Computed values

Formula & Space group & Case & Theory & Result & experiment \\
\hline
Cd₂Mg₃O₈Zn₃ & P3m1 & neutral Mg monovacancy (VMg) (site 1 of 3), relative to the pure elements, supercell of 48 atoms & DFT (r2SCAN) & defect formation energy 8.67 eV & - \\
platinum trifluoride & P321 & - & DFT (PBEsol) & cell volume per atom 15.7 A^3/atom & - \\
CHfN₂Zr₂ & I4/mmm & (110)-oriented surface, 6.9 Å thick film & PET-OMAD-S (machine-learned potential) & surface energy 1.61 J/m² & - \\
Al₂Ru₃Ti & P4/mmm & (101)-oriented surface, 11.4 Å thick film & DFT (PBEsol) & near-Fermi-level density of states (DOS, window half-width ≈ 0.2 eV) 0.641 states/eV per atom & - \\
IrPtRh₂ & P4/mmm & (110)-oriented surface, 7.6 Å thick film & hybrid DFT (HSE06) & near-Fermi-level density of states (DOS, window half-width ≈ 0.2 eV) 1.035 states/eV per atom & - \\
SrHOBr & C2/m & - & DFT (r2SCAN) & theoretical electronic band gap 5.04 eV & - \\
silver aluminum sulfide & P3m1 & W on the Ag site (WAg), on 1 of 9 sublattice sites & hybrid DFT (HSE06) & theoretical largest energy gap near the Fermi level 0.861 eV; theoretical energy separation between the highest filled and lowest empty states 0.861 eV; net spin magnetization integrated over the cell 5 μB; maximum site-projected spin moment 2.547 μB & undoped AgAlS2 (I-42d): band gap 3.13 eV (single crystal, room-temperature gap) \\
As₅Cu₄U₂ & I4/mmm & (101)-oriented surface, 11.7 Å thick film & DFT (PBEsol) & average nearest-neighbor distance ⟨d_NN⟩ 2.543 Å; z_max − z_min of the slab's atomic positions 10.66 Å; shortest interatomic distance 2.321 Å & - \\